## Hf3Ta2Nb2N7 (No. 160)
LDA results
remark: doubtful: it includes the strain energy of another functional's geometry
formation energy: -1.95 eV/atom

## ordered Ta0.75Nb0.25S2, sheet, strained +1% along both in-plane axes
GGA-PBEsol results
remark: without LO-TO splitting
highest zone-center phonon frequency: 388 cm-1

## TiTaAl2 (No. 47), at p = 3 GPa
GGA-PBE results
volume: 16.2 Å³/atom

## ordered TaAs0.5P0.5 (No. 44)
MACE-MPA-0 (machine-learned potential) results
lowest optical phonon at the zone centre (negative if imaginary): 103.2 cm⁻¹

## BC8 Si, (001) biaxial strain, ε = -1%
PET-OMAD-S (machine-learned potential) results
energy relative to the unstrained cell: 1.794 meV/atom
mean in-plane stress, positive in tension: -1.641 GPa

## Ga5P2As3 (Imm2)
r²SCAN+D3(BJ) results
hole mass (harmonic mean over directions): 0.200 m_e

## Janus SnSSe, (0001) biaxial strain, ε = -1.2%
HSE06@PBE results
calculated band gap: 1.39 eV
lab value: SnSSe (alloy, P-3m1): band gap = 1.59 eV (nanostructure, diffuse reflectance)

## Sr2MgWO6 (No. 225), (001) biaxial strain, ε = +1.2%
PET-MAD-S 1.6 (machine-learned potential) results
volume: 12.6 Å³/atom

## karrooite (MgTi2O5), (100) in-plane biaxial strain of +2%, no out-of-plane cell relaxation
GGA-PBE results
remark: doubtful
hole mass (harmonic mean over directions): 1.141 m_e

## SnZnSi2O6 (No. 15), (100) biaxial strain, ε = +1.5%
r²SCAN results
mean electron effective mass: 1.15 m_e

## Pd2HgAg (No. 12)
GGA-PBEsol results
density of states at the Fermi level: 0.510 states/eV per atom
mean Fermi velocity: 5.635 10⁵ m/s

## NaHHf2O5 (No. 8)
r²SCAN results
mean electron effective mass: 0.64 m_e

## TaO2F (No. 123), +0.75% axial strain in the [110] direction
GGA-PBEsol results
mean transverse strain: -0.261 %

## CaSrZr2O6 (P4/mmm)
optB88-vdW results
calculated smallest direct gap: 3.629 eV

## HfZrSnSe6 (No. 156)
PET-MAD-S 1.6 (machine-learned potential) results
remark: doubtful: it includes the strain energy of another functional's geometry
formation energy: -1.17 eV/atom

## CsMnI3 (No. 194)
r²SCAN results
largest spin moment on one atom: 4.460 μB
lab value: ordered moment = 3.7 μB (powder, for Mn, neutron diffraction)

## ordered Si0.5Ge0.5 (No. 40), +1% axial strain in the [010] direction
GGA-PBEsol results
lattice constant a: 3.921 Å
lattice constant b: 11.21 Å
lattice constant c: 7.838 Å
density: 3.881 g/cm³
mean distance to the nearest neighbour: 2.385 Å
shortest distance from Si to its first shell of neighbours: 2.370 Å

## tetragonal YOCl, [001]–[100] shear strain: +1.12%
r²SCAN results
energy relative to the unstrained cell: 0.202 meV/atom
shear stress: 0.344 GPa

## TaNbC (No. 156), P3m1-type order, 50% pairs of dissimilar atoms
MS2 results
density of states within about 0.4 eV of the Fermi level: 0.321 states/eV per atom

## TaW (Cmmm), -3% uniaxial strain along [010]
MACE-MPA-0 (machine-learned potential) results
energy relative to the unstrained cell: 12.01 meV/atom
uniaxial stress, positive in tension: -7.527 GPa

## ordered Mg0.75Zn0.25 (No. 221)
GGA-PBEsol results
remark: without LO-TO splitting
highest zone-center phonon frequency: 282 cm-1

## PtGeAs (F-43m)
MACE-MPA-0 (machine-learned potential) results
shear modulus (Hill average): 28.65 GPa
Young's modulus (Hill average): 79.62 GPa
elastic constant C11: 165.7 GPa
elastic constant C12: 97.57 GPa
elastic constant C44: 25.51 GPa
Poisson's ratio (Hill average): 0.390

## Ti3Pt2CuAl6 (No. 44), (010) biaxial strain, ε = +1%
LDA results
density of states within about 0.4 eV of the Fermi level: 0.529 states/eV per atom
energy relative to the unstrained cell: 2.127 meV/atom
mean in-plane stress, positive in tension: 2.332 GPa

## ordered Mg0.4Zn0.6O (No. 44), (010) biaxial strain, ε = -1.5%
rigid-ion Morse (force field) results
volume: 11.7 Å³/atom

## SnS, sheet
r²SCAN results
remark: doubtful: it relaxed to a cell whose proportions differ from the given one's by over 8%
hole mass (harmonic mean over directions): 0.907 m_e

## Al4Ga4Sb5As3 (No. 156)
LDA results
volume: 26.2 Å³/atom

## In2BSb3 (No. 44), -2.4% axial strain in the [001] direction
r²SCAN results
density of states within about 0.2 eV of the Fermi level: 0.050 states/eV per atom
energy relative to the unstrained cell: 3.410 meV/atom
uniaxial stress, positive in tension: -1.518 GPa

## Al4Zr2C5 (No. 166), (0001) biaxial strain, ε = +0.75%
GGA-PBEsol results
volume: 12.0 Å³/atom
lab value: unstrained Al4Zr2C5 (R3m): volume = 11.86 Å³/atom (diffraction)

## CuGaPCl (R3m), +4.5% uniaxial strain along [0001], other dimensions held
GGA-PBE results
remark: without LO-TO splitting
highest zone-center phonon frequency: 375 cm-1

## β-GaSe
PBE+D3(BJ) results
lowest optical phonon at the zone centre (negative if imaginary): 18.57 cm⁻¹

## ordered Mg0.5Zn0.5O (No. 6)
GLLB-SC results
remark: doubtful
hole mass (harmonic mean over directions): 1.097 m_e

## AgBiGe2P4 (I-4)
r²SCAN results
calculated band gap: 0.00 eV